DFT results

According to OFR2, Fe8Al3 [R-3m] (spins ferromagnetic) has a calculated bandgap of 0.00 eV.
According to CAM-B3LYP, C₁₀H₁₄MgN₄O₈ [P1̄] ((001) in-plane biaxial strain of +1.5%, no out-of-plane cell relaxation) has a calculated bandgap of 8.10 eV.
According to HSE06 hybrid DFT, Sn3SbO4F3 [R3] has a calculated bandgap of 3.54 eV.
At the DFT (PBEsol) level, MgB₄ [Pnma] shows a calculated bandgap of 0.33 eV.
According to HSE06+D3, GaAlSe2 [P-6m2] (-1% biaxial strain in the (0001) plane) has a calculated bandgap of 2.04 eV.
At the HSE06 hybrid DFT level, Ta2WGe2 [P4/mbm] (+1.5% biaxial strain in the (001) plane) shows a calculated bandgap of 0.00 eV.
At the r2SCAN meta-GGA level, FeCo7 [Fm-3m] shows a calculated bandgap of 0.00 eV.
At the HSE03 level, FeWP₂ [P6̄m2] shows a calculated bandgap of 0.00 eV.
According to HSE06 hybrid DFT, chalcopyrite AgGaS₂ [I4̄2d] has a calculated bandgap of 2.27 eV. Measurements on AgGaS2 (I-42d) find a band gap of 2.64 eV (optical absorption edge).
At the HSE06 hybrid DFT level, GeSe₂ [I4̄2d] (-0.5% biaxial strain parallel to (110)) shows a calculated bandgap of 2.64 eV. As measured, unstrained GeSe2 (amorphous) has an optical gap of 2.2 eV (optical absorption).
At the PBE0-1/3 level, In8AsP3Sb4 [C2] shows a calculated bandgap of 1.70 eV.
At the HSE06 hybrid DFT level, V₃GaN [Cmcm] shows a calculated bandgap of 0.00 eV.
At the SCAN0 level, Cs₄RbKP₂ [P6̄m2] shows a calculated bandgap of 1.27 eV.
At the DFT (PBEsol) level, MgGa₂SnN₄ [Amm2] shows a calculated bandgap of 0.00 eV.
At the HSE06 hybrid DFT level, RbAuF₆ [R3̄] shows a calculated bandgap of 4.56 eV.
At the HSEsol level, antiperovskite Sc3InN [Pm-3m] (at 6 GPa) shows a calculated bandgap of 0.00 eV.
At the optPBE-vdW level, FeGa₆Ge₂ [P6̄2m] (at the lattice parameters of FeAl₆Ge₂) shows a calculated bandgap of 0.00 eV.
According to DFT-LDA, MgIn₂ [I4/mmm] (uniaxial strain ε = +1.5% along [110]) has a calculated bandgap of 0.00 eV.
At the PBEsol+D3 level, Au2InBi [P4/mmm] shows a calculated bandgap of 0.00 eV.
At the HSE06 hybrid DFT level, ordered Ba₀.₅Sr₀.₅Si₂ [P6/mmm] (at the lattice parameters of BaCaSi₄) shows a calculated bandgap of 0.00 eV.
According to WC, MnIr3 [I4/mmm] (spins up-up-down) has a calculated bandgap of 0.00 eV.
At the SG4 level, TaPd₆Al [P4/mmm] ([001] axis strained by +2%, remaining dimensions unchanged) shows a calculated bandgap of 0.00 eV.
At the GW (G0W0 from r2SCAN) level, RbCaSbBr₆ [P3̄1m] shows a calculated bandgap of 3.04 eV.
According to DFT (PBEsol), HgZn₄S₂Te₃ [R3m] has a calculated bandgap of 0.00 eV.
According to r2SCANh, SrHSeBr [P63mc] has a calculated bandgap of 4.26 eV.
At the WC level, Ru₂PtAl₃ [P4/mmm] (at p = 5 GPa) shows a calculated bandgap of 0.00 eV.
At the rVV10 level, Br [Cmce] shows a calculated bandgap of 1.13 eV.
According to DD-r2SCANH, AsOF [P2₁] (relaxed from P1) has a calculated bandgap of 6.58 eV.
According to HISS, Pd5Ag2Te [I4mm] (+2.4% uniaxial strain along [001], other dimensions held) has a calculated bandgap of 0.00 eV.
According to HSE06 hybrid DFT, Ag₂ZnSiSSe₃ [Cm] ((001) in-plane biaxial strain of +2.4%, no out-of-plane cell relaxation) has a calculated bandgap of 1.79 eV.
According to HSE06 hybrid DFT, Cu₃TaS₃Te [R3m] (uniaxial strain ε = +1% along [11̄00]) has a calculated bandgap of 2.51 eV.
At the DFT (PBEsol) level, La₂Pd₂Tl [P4/mbm] (at p = 3 GPa) shows a calculated bandgap of 0.00 eV.